Computed values

Calculations on AgCuSb (F-43m, No. 216) with LAK yield an average volume per atom of 21.1 Å³/atom.
Calculations on NbCoCu4 (F-43m, No. 216) with LDA yield an average volume per atom of 11.8 Å³/atom.
With r2SCAN+SOC, we obtain for Mg3CuAg2 (P4/mmm, No. 123) an average volume per atom of 17.1 Å³/atom.
With PET-OMat-S (machine-learned potential), we obtain for thallium(I) iodate (TlIO3) (R3m, No. 160) an average volume per atom of 19.8 Å³/atom.
Calculations on TaAu3Zn2 (P4/mmm, No. 123) with PBEsol yield an average volume per atom of 15.9 Å³/atom.
With vdW-DF2, we obtain for Mg5Ti3 (I4/mmm, No. 139) an average volume per atom of 20.1 Å³/atom.
With LDA, we obtain for 3R-MoS2 (R3m) (-1.5% uniaxial strain along [11-20]) an average volume per atom of 16.8 Å³/atom. Experiment gives unstrained MoS2 (R3m) a volume of 17.73 Å³/atom (diffraction).
With PET-OMat-S (machine-learned potential), we obtain for zinc selenide (ZnSe) (R3m, No. 160) (+2% isotropic strain within the (0001) plane) an average volume per atom of 24.3 Å³/atom. As measured, unstrained ZnSe (F-43m) has a volume of 22.76 Å³/atom (diffraction).
Calculations on La5YAu4Zn2 (I4mm, No. 107) with MACE-MPA-0 (machine-learned potential) yield an average volume per atom of 26.3 Å³/atom.
With r2SCAN, we obtain for PdGa2 (Fm-3m, No. 225) an average volume per atom of 17.3 Å³/atom.
Calculations on La2Ga3Ge (Pmm2, No. 25) with SOGGA11 yield an average volume per atom of 24.3 Å³/atom.
Calculations on BaAg2Sn2 (I4/mmm, No. 139) (-1.5% isotropic strain within the (100) plane) with r2SCAN yield an average volume per atom of 26.5 Å³/atom. Experimentally, unstrained BaAg2Sn2 (I4/mmm) has a volume of 26.26 Å³/atom (diffraction).
With TM, we obtain for BaPtCu4 (P-6m2) an average volume per atom of 16.7 Å³/atom.
Calculations on Mn2InGe (I4mm, No. 107) with HSE12s (remark: doubtful: it relaxed to a cell whose proportions differ from the given one's by over 8%) yield an average volume per atom of 20.5 Å³/atom.
With vdW-DF-C09, we obtain for rhombohedral bismuth telluride (R-3m, No. 166) an average volume per atom of 34.5 Å³/atom. In the lab, Bi2Te3 (R-3m) shows a volume of 33.95 Å³/atom (diffraction).
With HSE06, we obtain for HgBe7S5Se3 (P3m1, No. 156) an average volume per atom of 16.5 Å³/atom.
With BEEF-vdW, we obtain for sulfur (S) (Cmcm, No. 63) an average volume per atom of 28.6 Å³/atom. Measurements on S (Fddd) find a volume of 25.78 Å³/atom (diffraction).
With PBEsol, we obtain for alumina (Al2O3) (R3m, No. 160) (+3% isotropic strain within the (0001) plane) an average volume per atom of 9.6 Å³/atom. As measured, unstrained Al2O3 (R-3c) has a volume of 8.49 Å³/atom (diffraction).
Calculations on La5TiAl2C2 (I4/mmm, No. 139) with PBEsol yield an average volume per atom of 24.6 Å³/atom.
With PET-OMAD-S (machine-learned potential), we obtain for SiGe (Fmmm, No. 69) an average volume per atom of 22.5 Å³/atom.
With r2SCAN+D3(BJ)-ATM, we obtain for MgZnSb2O7 (C2, No. 5) an average volume per atom of 13.6 Å³/atom.
With r2SCAN, we obtain for IST (In3SbTe2) (Immm, No. 71) (external pressure of 2 GPa) an average volume per atom of 28.3 Å³/atom.
Calculations on Sc6PdAuIn4 (I4/mmm, No. 139) with PBEsol yield an average volume per atom of 20.6 Å³/atom.
Calculations on Mg3VO4 (P2/c, No. 13) (-2.4% isotropic strain within the (100) plane) with PET-OMat-S (machine-learned potential) yield an average volume per atom of 9.6 Å³/atom.
Calculations on Ti3Mo2 (I4/mmm, No. 139) with HSE06 yield an average volume per atom of 16.2 Å³/atom.
Calculations on Co2Al2SiGe (Imma, No. 74) with r2SCAN yield an average volume per atom of 13.6 Å³/atom.
Calculations on RhPt (P4/nmm, No. 129) with WC yield an average volume per atom of 14.5 Å³/atom.
With HSE06, we obtain for Ag2CdSiSe4 (I-42m, No. 121) (+1% strain applied along the [001] axis) an average volume per atom of 26.0 Å³/atom.
Calculations on RuPb2 (I4/mcm, No. 140) (external pressure of 4.5 GPa) with r2SCAN+SOC yield an average volume per atom of 20.9 Å³/atom.
Calculations on MoPt2Zn (P4/mmm, No. 123) with HSE06 yield an average volume per atom of 14.6 Å³/atom.
Calculations on Mg2ZnAl (P63/mmc) with PET-OMat-S (machine-learned potential) yield an average volume per atom of 19.3 Å³/atom.
With OFR2, we obtain for barium trisulfide (BaS3) (Aea2, No. 41) (-1.2% strain applied along the [010] axis) an average volume per atom of 27.3 Å³/atom. In the lab, unstrained BaS3 (P21212) shows a volume of 24.16 Å³/atom (diffraction).